Calculated properties

compound, space group, method, remark, result, experimental value
R-phase BFO, -, r²SCAN0, -, incompressibility 101 GPa, "bulk modulus = 100 GPa (powder, synchrotron XRD in a diamond anvil cell at room temperature)"
rock-salt magnesium sulphide, "Fm-3m, No. 225", r²SCAN+D4, -, maximum Gamma-point phonon wavenumber with the LO-TO correction 412 cm^-1; zone-center LO phonon frequency 412 cm^-1, zone-centre LO phonon = 430 cm⁻¹ (NaCl type)
GdAs, Fm-3m, LAK, -, Gd spin magnetic moment ms 7.05 Bohr magnetons, -
rutile TiO2, P42/mnm, PBE0, -, volume 10.3 Å3/atom, volume = 10.38 Å³/atom (diffraction)
Hf3Ge2, "P4/mbm, No. 127", PBE0, -, volume 18.8 Å3/atom, -
CsCl-type TiOs, -, PBE, -, formation energy -0.71 eV/atom, -
KPb2Cl5, P21/c, revPBE+D3, it relaxed far from the starting structure, incompressibility 25 GPa, -
dilithium hexafluorozirconate, "P-31m, No. 162", "PBEsol, harmonic, on the crystal relaxed again in that", without LO-TO splitting, ω_max(Γ) 571 cm^-1, -